DFT results

Q: What does PBE give for Al6 Co1 Ir3 (P3m1, #156) (remark: doubtful: it includes the strain energy of another functional's geometry)?
A: The formation energy is -0.66 eV atom⁻¹.

As measured, HfO2 (monoclinic, P21/c) has a smallest direct gap of 5.61 eV (powder, 300 K, diffuse reflectance).
Q: What does r²SCAN+D3(BJ) give for o-HfO2 (Pca2_1, #29)?
A: The calculated direct band gap is 5.178 eV.

Task: estimate the r²SCAN result for Ba1 O6 Ti3 (P4/mmm, #123).
Answer: net spin moment 0.19 μB/atom

Q: What does PBEsol give for Co5 Fe6 Ni1 (Pmmm, #47)?
A: The net spin moment is 2.15 μB/atom.

Task: estimate the CHGNet 0.3.0 (machine-learned potential) result for O3 Pb1 Ru1 (Pm-3m, #221).
Answer: atomic volume 12.8 Å^3/atom

Task: estimate the PBEsol result for B2 OsSi (+1.5% shear strain between [110] and [001]).
Answer: energy relative to the unstrained structure 0.716 meV/atom and shear stress component 1.211 GPa

Task: estimate the PBE result for Ni1 Pt1 Si2 (Pmc2_1, #26).
Answer: distance from Ni to its farthest first-shell neighbor 2.889 Å

Task: estimate the HSE06 result for an ultrathin sheet of Ge1 S1 Sb2 Te3 (-1.6% uniaxial strain along a shortest lattice vector) (remark: doubtful).
Answer: conduction band minimum below the vacuum level 4.04 eV

Q: What does AM05 give for Ge3 Se1 Sn1 Te3 (Cm, #8) (remark: doubtful: it includes the strain energy of another functional's geometry)?
A: The formation energy is -0.17 eV atom⁻¹.

Task: estimate the HSE06@PBE result for SnGe2O6 (C2) (+2.4% biaxial strain in the (001) plane).
Answer: calculated direct band gap 4.581 eV

Task: estimate the PBE result for Ba1 Ca1 O6 Zr2 (Cmmm, #65).
Answer: formation energy -3.22 eV atom⁻¹

Q: What does r²SCAN+rVV10 give for Ga2 Ge2 Te5 (P-3m1, #164) (+2% biaxial strain in the (0001) plane)?
A: The unit cell dimension a is 4.170 Å, the unit-cell edge length c is 16.43 Å, the density is 6.192 g/cm^3, the mean distance to the closest neighbouring atom is 2.837 Å, the shortest bond length from Te to its first coordination sphere is 2.741 Å and the distance from Te to its farthest first-shell neighbor is 3.093 Å.

Q: What does PBE give for Hf3 Nb1 O8 (Pmm2, #25)?
A: The atomic volume is 11.1 Å^3/atom.

Q: What does PBE give for an ultrathin sheet of Cr1 Ge1 Te3 (-2.4% biaxial strain in its plane) (remark: doubtful: the k-mesh, or the interpolation on it, may be too coarse)?
A: The maximum atom-resolved spin moment is 2.883 μB.

Task: estimate the PBEsol result for ordered NiGe0.5Si0.5 (P2_1, #4) (-1.6% biaxial strain in the (001) plane).
Answer: unit cell dimension a 4.513 Å, cell parameter along the b axis 4.453 Å, unit-cell edge length c 4.722 Å, density 7.637 g/cm^3, mean distance to the closest neighbouring atom 2.348 Å and shortest bond length from Ni to its first coordination sphere 2.323 Å

Task: estimate the PBE result for Ba1 O6 Sr1 Zr2 (P4/mmm, #123).
Answer: atomic volume 14.8 Å^3/atom

When Pt (Fm-3m) is measured, the volume is 15.09 Å³/atom (diffraction).
Task: estimate the optB88-vdW result for Pt (Fm-3m, #225).
Answer: atomic volume 15.8 Å^3/atom

Task: estimate the PBE result for Co1 Fe2 Mn1 Ni2 (P2/m, #10) (remark: doubtful).
Answer: electronic DOS in a window of about ±0.2 eV centered on the Fermi energy 0.702 states/eV per atom

Q: What does PBEsol give for Cd3 Se1 Te2 (I-4m2, #119) (-2.4% uniaxial strain along [100])?
A: The unit-cell edge length c is 19.30 Å, the density is 5.827 g/cm^3, the mean distance to the closest neighbouring atom is 2.725 Å, the shortest bond length from Cd to its first coordination sphere is 2.658 Å, the distance from Cd to its farthest first-shell neighbor is 2.793 Å and the mean transverse strain ε_trans is 0.837 %.

Task: estimate the rev-vdW-DF2 result for Ge1 In1 S4 Sb1 (R3m, #160) (on the lattice of GeBiSbS4).
Answer: mean distance to the closest neighbouring atom 2.631 Å and average nearest-neighbor distance at the 6-coordinate In site 2.698 Å

Experimentally, Te (P3121) has a shear modulus of 16.7 GPa (polycrystal, 298 K), a Young's modulus of 41 GPa, a C11 of 33 GPa (single crystal), a C12 of 9.1 GPa (single crystal), a C13 of 25 GPa (trigonal, single crystal) and a C33 of 70.8 GPa (trigonal, single crystal, 298 K).
Q: What does LDA give for t-Te?
A: The isotropic shear modulus μ (Hill approximation) is 25.04 GPa, the Young's modulus (Voigt–Reuss–Hill average) is 62.07 GPa, the single-crystal elastic constant C11 is 59.33 GPa, the single-crystal elastic constant C12 is 15.01 GPa, the single-crystal elastic constant C13 is 35.56 GPa and the single-crystal elastic constant C33 is 89.11 GPa.

Q: What does LDA give for Ge1 Mn1 Sc2 Te5 (P3m1, #156) (remark: doubtful: it includes the strain energy of another functional's geometry)?
A: The formation energy is -0.58 eV atom⁻¹.

Q: What does AM05 give for In1 Li1 Se1 (P4/mmm, #123)?
A: The electronic DOS in a window of about ±0.2 eV centered on the Fermi energy is 0.334 states/eV per atom, the mean magnitude of the group velocity on the Fermi surface is 7.248 10⁵ m/s, the isotropic shear modulus μ (Hill approximation) is 13.70 GPa, the Young's modulus (Voigt–Reuss–Hill average) is 34.96 GPa, the single-crystal elastic constant C11 is 51.76 GPa and the single-crystal elastic constant C12 is 15.20 GPa.

Task: estimate the PET-OMat-S (machine-learned potential) result for Ir1 Ni7 Si8 (Cm, #8).
Answer: atomic volume 12.5 Å^3/atom

Task: estimate the PBE+U result for Bi1 Cl1 Mn1 S2 (C2/m, #12) (+3% biaxial strain in the (001) plane, other dimensions held).
Answer: maximum atom-resolved spin moment 4.569 μB

Task: estimate the PBE result for Li2 O6 W1 Zr1 (R3, #146) (remark: doubtful: it includes the strain energy of another functional's geometry).
Answer: formation energy -2.56 eV atom⁻¹

Task: estimate the LDA result for Cd1 Pb1 Te2 (P3m1, #156) (at 1 GPa).
Answer: atomic volume 36.6 Å^3/atom

Task: estimate the PBE result for ordered Ta0.5Nb0.5Ir (P4/mmm, #123) (remark: doubtful: it includes the strain energy of another functional's geometry).
Answer: formation energy -0.55 eV atom⁻¹

Task: estimate the PW91 result for Cr1 Na1 O2 (C2/m, #12) (remark: doubtful).
Answer: mh* (harmonic average over directions) 3.556 m₀

Q: What does WC give for ordered Mg0.25Zn0.75S (P3m1, #156) (remark: doubtful: it includes the strain energy of another functional's geometry)?
A: The formation energy is -1.04 eV atom⁻¹.

Q: What does PET-MAD-S 1.6 (machine-learned potential) give for ordered LaSb0.25As0.75 (Pm-3m, #221)?
A: The isotropic shear modulus μ (Hill approximation) is 39.99 GPa, the Young's modulus (Voigt–Reuss–Hill average) is 97.29 GPa, the single-crystal elastic constant C11 is 141.3 GPa, the single-crystal elastic constant C12 is 15.06 GPa, the single-crystal elastic constant C44 is 29.21 GPa and the νH is 0.216.

Task: estimate the revTPSS result for MnFePd3Pt3 (P2/m).
Answer: electronic DOS in a window of about ±0.2 eV centered on the Fermi energy 0.746 states/eV per atom, DOS spin polarization near EF -2.33 % and maximum atom-resolved spin moment 3.771 μB